Calculations on a nanosheet of berndtite (S2Sn) (space group #164) (thickness of 2 layers) with HSE03 yield a theoretical VBM–CBM gap of 2.14 eV. When S2Sn (P-3m1) is measured, the band gap is 2.27 eV (monolayer).
With DFT (PBE), we obtain for the C2HfNb(11-20) surface (space group #166) (film thickness 6.4 Å) a γ_surf of 3.27 J m-2.
Calculations on the CGe2Si2Sn(010) surface (space group #8) (film thickness 7.4 Å) with r2SCAN+D3(BJ) yield an electron affinity χ of 4.38 eV.
With HSE06 hybrid DFT, we obtain for a sheet of CdFeBr4 (space group C2/m) (2 layers) a largest single-site spin moment (m_max) of 3.670 μ_B.
Calculations on N2NbTa (space group #174) with DFT-LDA yield a formation energy from the elements of -1.82 eV atom⁻¹.
Calculations on the neutral Ga vacancy (V(Ga)) (site 1 of 4) in BaGa4Se7 (space group #7) (24-atom host supercell, chemical potentials taken from the elemental phases) with MACE-MPA-0 (machine-learned potential) yield a defect formation enthalpy ΔH_f of 2.57 eV.
Calculations on bcc Sb with DFT (PBE) yield a bulk modulus B of 62 GPa. Experimentally, Sb (R-3m) has a bulk modulus of 36.9 GPa (piston displacement).
With HSE06 hybrid DFT, we obtain for the (11-20) surface of Cd2Zn3S4Se (space group R3m) (7.9 Å film) an IP of 6.60 eV.
Calculations on the neutral Ga vacancy (V(Ga)) (site 2 of 2) in As2GaIn (space group #160) (32-atom host supercell, chemical potentials taken from the elemental phases) with PW91 (remark: doubtful: it includes the strain energy of another functional's geometry) yield a defect formation enthalpy ΔH_f of 2.98 eV.
Calculations on B2 AlRu (space group #221) with DFT (PBE) yield a density of electronic states g(E) within roughly 0.4 eV on either side of the Fermi level of 0.735 states/eV per atom.
With revPBE, we obtain for the (100) surface of baddeleyite (O2Zr) (film thickness 15.2 Å) a theoretical direct gap E_g,dir of 3.446 eV. As measured, bulk O2Zr (monoclinic, P21/c) has a smallest direct gap of 5.3 eV (electron energy loss spectroscopy).
With r2SCAN+rVV10, we obtain for a nanosheet of S6Sn2V (space group #12) (thickness of 2 layers) (remark: doubtful: the cells may differ in a second way, such as a distortion that only some of them made, so their differences needn't come from the stated change) an IP of 6.31 eV.
Calculations on a Sb dopant on a Si site (Sb(Si)) (site 2 of 5) in C6Si5Sn (space group #156) (1/20 substitution) with optB88-vdW (remark: doubtful) yield a net magnetic moment of the simulation cell (spin only) of 0.001 μ_B and a largest single-site spin moment (m_max) of 0.000 μ_B.
Calculations on a neutral interstitial H atom (H(i)) in Ge2Mg6Si (space group #71) (supercell of 36 atoms) with DFT (PBEsol) yield a largest host-atom relaxation distance of 0.066 Å.
Calculations on a neutral Al-on-Sb antisite defect (Al(Sb)) (next to 4 Al) in Al3Ga2Sb5 (space group #44) (30-atom host supercell, chemical potentials taken from the elemental phases) with SevenNet-0 (machine-learned potential) yield a defect formation enthalpy ΔH_f of 1.51 eV.
With DFT (PBEsol), we obtain for Al2Ga3N5 (space group #8) a volume of 11.0 Å^3/atom.